First-principles data

We ran r2SCAN on mercury zinc cadmium telluride (HgZnCd2Te4) (Pmm2, no. 25) and found that its conduction-band effective mass is 0.07 m_e.

We ran rVV10 on In2Ga6Se7S (P3m1, no. 156) (-0.5% biaxial strain in the (0001) plane) (remark: without LO-TO splitting) and found that its highest optical phonon frequency at Γ is 296 1/cm.

Experiment gives unstrained NbS (P63/mmc) a volume of 15.42 Å³/atom (diffraction). We ran mBEEF on NiAs-type niobium monosulfide (-1% uniaxial strain along [1-100]) and found that its cell volume per atom is 15.2 Å³/atom.

We ran r2SCAN on hafnium vanadium nickel germanide (HfVNi2Ge4) (P4mm, no. 99) (on the lattice of HfTiNi2Ge4) and found that its DOS spin polarization near EF is -23.81 % and its maximum site-projected spin moment is 1.241 μ_B.

We ran B1WC on magnesium hafnium nitride (MgHfN2) (R-3m, no. 166) and found that its calculated band gap Eg is 2.29 eV.

We ran LDA on HfZrAl2 (Amm2) and found that its D(E) averaged from about 0.2 eV below to about 0.2 eV above EF is 0.688 states/eV per atom and its avg. Fermi velocity vF is 4.100 10⁵ m/s.

In experiments on Ni (Fm-3m), the ordered moment is 0.62 μB (for Ni, neutron scattering). When hexagonal close-packed nickel is calculated with BLYP, the D(E) averaged from about 0.2 eV below to about 0.2 eV above EF is 2.182 states/eV per atom, the avg. Fermi velocity vF is 1.835 10⁵ m/s, the DOS spin polarization near EF is -84.38 % and the maximum site-projected spin moment is 0.652 μ_B.

When hafnium tin oxide (HfSn3O8) (Pmmm, no. 47) is calculated with GW (G₀W₀@r²SCAN), the calculated band gap Eg is 3.60 eV.

We ran PBEsol on RbIrS2 (R-3m) and found that its calculated minimum direct band gap is 1.325 eV.

We ran PBEsol on TaIrPtNi intermetallic (I-4m2, no. 119) (remark: without LO-TO splitting) and found that its highest optical phonon frequency at Γ is 209 1/cm.

When CdZn3S2Se2 (R3m) is calculated with DD-r²SCANH, the calculated minimum direct band gap is 2.269 eV.

When Ba2CN2I2 (C2/m) is calculated with PBEsol (remark: doubtful), the conduction-band effective mass is 0.88 m_e.

We ran PBEsol+SOC on CoSi2N2S2 (C2/m) (at 2 GPa) and found that its total magnetic moment per atom is 0.14 Bohr magnetons per atom.

In the lab, BiSbSe2Te (alloy, R-3m) at ambient pressure shows a highest zone-centre phonon of 186.6 cm⁻¹ (5 K, Raman). We ran r²SCAN+D3(BJ) on BiSbSe2Te (P21/m) (at 2 GPa) (remark: without LO-TO splitting) and found that its highest optical phonon frequency at Γ is 192 1/cm.

We ran r2SCAN on cadmium zinc telluride (CdZn3Te4) (Pm, no. 6) and found that its cell volume per atom is 30.2 Å³/atom.

When In3YSb2Te6 (Cm) is calculated with HSE06, the lattice parameter along the a axis is 7.578 angstrom, the lattice parameter b is 13.13 angstrom, the cell length c is 8.690 angstrom, the ρ is 5.795 g/cm3, the mean distance to the closest neighbouring atom is 3.067 angstrom and the conventional-cell β is 107.0 °.

When ZnIn4As4S (R3m, no. 160) is calculated with r2SCAN (remark: doubtful: the gap is so narrow that the bands may be inverted), the harmonic mean of the directional hole effective masses is 0.061 m_e.

We ran PBEsol on Ba4CdTe5 (I4/mmm) (on the lattice of Ba4SrTe5) and found that its lowest optical-branch frequency at the BZ center (negative for an imaginary mode) is -82.86 1/cm.

We ran PBEsol on barium manganese tungsten oxide (BaMnWO6) (P312, no. 149) (+1% uniaxial strain along [11-20]) and found that its lowest optical-branch frequency at the BZ center (negative for an imaginary mode) is 64.66 1/cm.

We ran HSE06 on barium palladium oxide (BaPdO3) (P6_322, no. 182) and found that its calculated minimum direct band gap is 3.621 eV.

We ran GFN1-xTB (tight binding) on AlB4N3P2 (Imm2, no. 44) and found that its cell volume per atom is 9.6 Å³/atom.

We ran PBEsol+D3(BJ) on Ag2SbAlTe4 (I-4) and found that its ΔEf is 0.10 eV/atom.

We ran HSE06 on In2Al2PAs3 (P-4m2, no. 115) (+1% biaxial strain in the (110) plane) and found that its calculated minimum direct band gap is 1.534 eV, its strain-induced change in total energy is 1.577 meV atom⁻¹ and its average in-plane stress (tensile positive) is 1.004 GPa.

Measurements on unstrained Si3N4 (P63/m) find a thermal conductivity of 69 W/(m K) (in the basal plane, 300 K). Measurements on unstrained Si3N4 (β, P63/m) find a thermal conductivity of 0.3 W/(cm K) (ceramic, 298 K, hot-pressed) and a thermal conductivity of 180 W/(m K) (single crystal, along c, single grain within a sintered ceramic, thermoreflectance microscopy). When β-silicon nitride (P6_3/m, no. 176) (+1% uniaxial strain along [0001]) is calculated with PET-OMat-S (machine-learned potential), the directionally averaged lattice thermal conductivity κL at 300 K is 150.3 W m⁻¹ K⁻¹, the κL perpendicular to c at 300 K is 106.3 W m⁻¹ K⁻¹, the lattice thermal conductivity κL along c at 300 K is 238.2 W m⁻¹ K⁻¹ and the Tr(κL)/3 at 300 K with zero isotopic mass variance is 156.9 W m⁻¹ K⁻¹.